How well do first-principles methods describe Ba3GaS4Cl (Pnma)?

### Volume
| source | value | notes |
|---|---|---|
| r2SCAN+rVV10 | 27.42 Å³/atom | calculated |
| r²SCAN | 27.97 Å³/atom | calculated |
| experiment | 27.44 Å³/atom | 153 K, diffraction |